Formula  Symmetry  Case  expt.  Functional  Remark  Result
face-centered cubic Ni  -  -  ordered moment = 0.62 μB (for Ni, neutron scattering)  SCAN  -  N(E) within ~0.2 eV of EF 1.123 states/eV per atom; average Fermi velocity 3.811 10⁵ m/s; degree of spin polarisation around EF -75.45 %; largest local magnetic moment (spin contribution) 0.845 μ_B
TiNb2Mo5  Cm  -  -  r2SCAN  -  N(E) within ~0.2 eV of EF 0.656 states/eV per atom
GeSe  P63/mmc  -  -  r2SCAN+rVV10  -  N(E) within ~0.2 eV of EF 0.131 states/eV per atom
Ni3Pd3Sn2  Pmm2  -  -  PBEsol  -  N(E) within ~0.2 eV of EF 0.552 states/eV per atom
MoWP2I2  P-6m2  at 3 GPa  -  LDA  -  N(E) within ~0.2 eV of EF 0.609 states/eV per atom
TiInO3  R3c  -  -  PBE  -  N(E) within ~0.2 eV of EF 0.570 states/eV per atom
ZrNbSi2  Pmmm  -  -  LDA  -  N(E) within ~0.2 eV of EF 0.575 states/eV per atom; average Fermi velocity 5.125 10⁵ m/s
AlCo  Pm-3m  on the lattice of TiCo  unstrained AlCo (B2, Pm-3m): Young's modulus = 294 GPa  PBEsol  -  N(E) within ~0.2 eV of EF 0.657 states/eV per atom; average Fermi velocity 2.648 10⁵ m/s; modulus of rigidity (Hill average) 81.77 GPa; VRH Young's modulus 197.8 GPa; elastic modulus C11 189.5 GPa; elastic modulus C12 75.66 GPa
WMoSe6  P4mm  -  -  PBEsol  doubtful  N(E) within ~0.2 eV of EF 0.343 states/eV per atom
WTeO6  P4/mmm  at 3 GPa  -  PBEsol  doubtful  N(E) within ~0.2 eV of EF 0.062 states/eV per atom
PbGe  R-3m  -  -  LDA  -  N(E) within ~0.2 eV of EF 0.463 states/eV per atom; average Fermi velocity 9.722 10⁵ m/s
HgZnSe2  R-3m  on the lattice of PbZnSe2  -  PBEsol  -  N(E) within ~0.2 eV of EF 0.473 states/eV per atom